DFT results

Experimentally, unstrained MgSiN2 (Pna21) has a static permittivity of 9.5 (powder). With r2SCAN, we obtain for β-NaFeO2-type magnesium silicon nitride (+2.25% biaxial strain in (100), no Poisson relaxation) a static dielectric constant of 9.0.